DFT results

Sc2GaN3 in I4/mmm, (110) surface, 4.4 Å film | DFT (PBEsol) | computed bandgap energy: 1.2 eV
ZrSSe(110) surface in Imma, #74, 5.3 Å slab | HSE06@PBE | computed bandgap energy: 2.2 eV [expt.: bulk ZrSSe (alloy, P-3m1): band gap = 1.32 eV (optical absorption)]
Al3As2Sb(100) surface in Imm2, #44, 8.3 Å slab | hybrid DFT (HSE06) | computed bandgap energy: 1.7 eV
orthorhombic barium metaplumbate | hybrid DFT (HSE06) | computed bandgap energy: 0.5 eV